Calculated properties

Crystal & Symmetry & Case & Method & Remark & Result & expt. \\
\hline
Zr4S5SeTe2 & P3m1 & P = 2 GPa & PBE+D3(BJ) & - & cell parameter a 3.590 Å; mass density 5.305 g/cm³; mean NN distance 2.616 Å & - \\
SiGe & P3m1 & - & DFT (r2SCAN) & - & formation energy per atom 0.03 eV/atom & - \\
ZrC2O6 & C222 & P = 1.5 GPa & DFT (r2SCAN) & - & computed bandgap 3.03 eV & - \\
Nb7Co6 & R-3m & -0.75% biaxial strain in the (0001) plane & DFT-PBE & - & atomic volume 14.2 Å3/atom & - \\
HfSnO4 & Cmmm & P = 5 GPa & PBE0@PBE & - & computed lowest direct bandgap 5.118 eV & - \\
InGa3Al2P6 & P-4m2 & -3% (110) biaxial strain & GFN1-xTB (tight binding) & - & atomic volume 21.9 Å3/atom & - \\
Ta2O5 & Cmmm & - & SCAN & doubtful: it includes the strain energy of another functional's geometry & formation energy per atom -3.08 eV/atom & Ta2O5 (phase not stated): formation enthalpy -489 kcal/mol, or -3.029 eV/atom (298 K) \\
GaPO4 & Pnma & in the InPO4 lattice & rSCAN & - & effective mass of electrons 0.41 m₀ & - \\
WTi4C5 & R-3m & +3% (10-10) biaxial strain & PET-OMAD-S (machine-learned potential) & - & atomic volume 10.3 Å3/atom & - \\
Zr2SeTe3 & P3m1 & - & PBE+D3(BJ) & - & atomic volume 28.1 Å3/atom & - \\
t-ZrO2 & - & - & DFT-PBE & - & cell parameter a 3.611 Å; c-axis lattice parameter 5.266 Å; mass density 5.960 g/cm³; mean NN distance 2.072 Å; minimum first-shell coordination distance d_min of O 2.072 Å; longest center-to-vertex distance in the O coordination polyhedron 2.072 Å & a = 3.592, c = 5.179 Å (diffraction), density 6.09 g/cm³ (tetragonal, ceramic, Y2O3-stabilised) \\
GeSc2Se2Te2 & I-4m2 & - & DFT-PBE & - & formation energy per atom -0.97 eV/atom & - \\
KMnS2 & C2/c & uniaxial strain ε = -0.8% along [100] & DFT-PBE & - & atomic volume 24.8 Å3/atom & - \\
Mg2HgSeTe2 & P3m1 & - & SevenNet-0 (machine-learned potential) & - & atomic volume 32.7 Å3/atom & - \\
K2Zn6O7 & P4_2/mnm & -0.75% (100) biaxial strain & DFT-PBEsol & - & atomic volume 12.9 Å3/atom & unstrained K2Zn6O7 (P42nm): volume 13.20 Å³/atom (diffraction) \\
CdGeCl6 & - & sheet & DFT-PBEsol & - & formation energy per atom -0.93 eV/atom & - \\